Computed values

DyFeO3 in Pnma by DFT-r2SCAN (remark: 4f moments left out) → Fe spin moment 3.80 μB
cubic Fe2MnSi in No. 225 by optB88-vdW → Fe spin moment 0.56 μB, Mn spin moment 2.47 μB; vs experiment: ordered moment = 2.3 μB (L2_1 full Heusler, for Mn, neutron diffraction)
rhombohedral BFO by rVV10 → Fe spin moment 3.44 μB; vs experiment: ordered moment = 3.7 μB (perovskite, for Fe, neutron diffraction)
cubic iron(II) chromite in No. 227 by BLYP → Fe spin moment 3.12 μB, Cr spin moment 2.41 μB